{"formula": "TaIr2Ga", "sg": "I4/mmm", "xc": "PET-OMat-S (machine-learned potential)", "cell volume per atom [Å³ per atom]": 15.3}
{"formula": "CSi7", "sg": "Amm2", "xc": "PET-OMAD-S (machine-learned potential)", "cell volume per atom [Å³ per atom]": 17.2}
{"formula": "Mg3Zn3S2Te4", "sg": "P3m1", "xc": "HISS", "cell volume per atom [Å³ per atom]": 27.4}
{"formula": "Nb3Ir", "sg": "Pm-3n", "case": "-0.5% biaxial strain in the (001) plane", "xc": "vdW-DF3-opt1", "cell volume per atom [Å³ per atom]": 16.7, "experiment": "unstrained Nb3Ir (Pm-3n): volume 16.92 Å³/atom (diffraction)"}
{"formula": "wurtzite cadmium sulfide", "case": "under biaxial strain of +4.5% in the (0001) plane", "xc": "LDA", "cell volume per atom [Å³ per atom]": 25.1, "experiment": "unstrained CdS (P63mc): volume 25.12 Å³/atom (diffraction)"}
{"formula": "HfTiS4", "sg": "P2/m", "xc": "rVV10", "cell volume per atom [Å³ per atom]": 21.5}
{"formula": "BaTe", "sg": "Pm-3m", "xc": "r2SCAN+D3(BJ)", "cell volume per atom [Å³ per atom]": 37.6, "experiment": "BaTe (Fm-3m): volume 42.62 Å³/atom (diffraction)"}
{"formula": "A15 Nb3Au", "xc": "r2SCAN+SOC", "cell volume per atom [Å³ per atom]": 17.7, "experiment": "volume 17.56 Å³/atom (diffraction)"}
{"formula": "CrZnAl2", "sg": "I-4m2", "xc": "HSE06", "remark": "doubtful: a missing or small moment may come from starting with too little spin, or none", "cell volume per atom [Å³ per atom]": 13.4}
{"formula": "MoGe", "sg": "P4/nmm", "xc": "r2SCAN", "cell volume per atom [Å³ per atom]": 15.2}
{"formula": "TiMo3Si2", "sg": "Fmm2", "xc": "PBEsol", "cell volume per atom [Å³ per atom]": 14.4}
{"formula": "OII-hafnium oxide", "case": "under uniaxial strain of -1% in the [010] direction", "xc": "r2SCAN", "cell volume per atom [Å³ per atom]": 9.9, "experiment": "unstrained HfO2 (P21/c): volume 11.53 Å³/atom (diffraction)"}
{"formula": "B3AlN4", "sg": "Cm", "xc": "HSE06", "cell volume per atom [Å³ per atom]": 7.3}
{"formula": "BaPdO3", "sg": "P63mc", "xc": "PET-OMat-S (machine-learned potential)", "cell volume per atom [Å³ per atom]": 15.8}
{"formula": "MgCdSe2", "sg": "P-4m2", "xc": "LDA", "cell volume per atom [Å³ per atom]": 26.2}
{"formula": "SiF4", "sg": "I-43m", "xc": "PBEsol+D3(BJ)", "cell volume per atom [Å³ per atom]": 15.5, "experiment": "volume 15.83 Å³/atom (diffraction)"}
{"formula": "LaCo4Ga", "sg": "Cmmm", "xc": "SevenNet-l3i5 (machine-learned potential)", "remark": "doubtful: it relaxed to a cell whose proportions differ from the given one's by over 8%", "cell volume per atom [Å³ per atom]": 14.9}
{"formula": "Nb4Ru", "sg": "I4/m", "xc": "r2SCAN", "cell volume per atom [Å³ per atom]": 17.0}
{"formula": "AgCuIn", "sg": "I4mm", "xc": "LDA", "cell volume per atom [Å³ per atom]": 16.0}
{"formula": "Mg3AlB8", "sg": "P6/mmm", "xc": "PET-OMAD-S (machine-learned potential)", "cell volume per atom [Å³ per atom]": 9.2}
{"formula": "2H-CuGaO2", "sg": "P63/mmc", "xc": "r2SCAN", "cell volume per atom [Å³ per atom]": 10.9, "experiment": "CuGaO2 (R-3m): volume 11.32 Å³/atom (diffraction)"}
{"formula": "Ta", "sg": "Im-3m", "xc": "r2SCAN+SOC", "cell volume per atom [Å³ per atom]": 18.0, "experiment": "volume 18.01 Å³/atom (diffraction)"}
{"formula": "RbGeO6I", "sg": "P312", "xc": "LAK", "cell volume per atom [Å³ per atom]": 15.7}
{"formula": "TaW2S4", "sg": "C2/m", "xc": "PET-OMat-S (machine-learned potential)", "cell volume per atom [Å³ per atom]": 16.6}